DFT results

* PdTi (space group P4/mmm, no. 123): r²SCAN formation energy per atom -0.5 eV/atom
* A15 Nb3Si (space group Pm-3n, no. 223), Cd substitutional on Si (Cd_Si), 1 in 8: r²SCAN lattice constant a 5.125 Å, doped-site bond distance d_avg, averaged over the 12 nearest neighbours 2.955 Å, volume change per atom 1.583 %
* TiV5 (100) (space group Cmmm, no. 65), 4.3 Å film: HSE03 theoretical energy band gap 0.0 eV
* InIr2U2 (100) (space group P4/mbm, no. 127), 3.8 Å film: r²SCAN DOS within ~0.2 eV of E_F 1.025 states/eV per atom, spin polarisation near the Fermi level 42.13 %, maximum local spin moment 2.349 μ_B
* BaCaPb4 (space group Pnma, no. 62): r²SCAN DOS within ~0.4 eV of E_F 0.461 states/eV per atom
* alamosite (O3PbSi): r²SCAN lattice constant a 11.25 Å, unit-cell parameter b 7.061 Å, length of lattice vector c 13.02 Å; vs expt.: a = 11.195, b = 7.037 Å (single crystal, single-crystal X-ray diffraction, on the paper's own axes)
* MgAu2Zn5 (space group C2/m): PBEsol DOS within ~0.4 eV of E_F 0.272 states/eV per atom
* CoRu5W2 (space group Amm2, no. 38): r²SCAN lattice constant a 4.292 Å, unit-cell parameter b 5.423 Å, length of lattice vector c 9.373 Å